DFT results

- Cu3SnO4 in I4mm: DFT-LDA density of states within about 0.4 eV of the Fermi level 0.560 states/eV per atom, largest spin moment on one atom 0.000 μB
- gupeiite (Fe3Si): DFT-LDA density of states within about 0.4 eV of the Fermi level 0.972 states/eV per atom, spin polarisation near the Fermi level 20.03 %, largest spin moment on one atom 2.369 μB [experiment: ordered moment 1.2 μB (for Fe)]
- Ag8Cu in C2/m, (100) slab, 8.7 Å film: r2SCAN meta-GGA work function 4.32 eV
- Heusler HfPd2Sn in Fm-3m, (110) surface, 9.2 Å film: r2SCAN+SOC density of states within about 0.2 eV of the Fermi level 0.542 states/eV per atom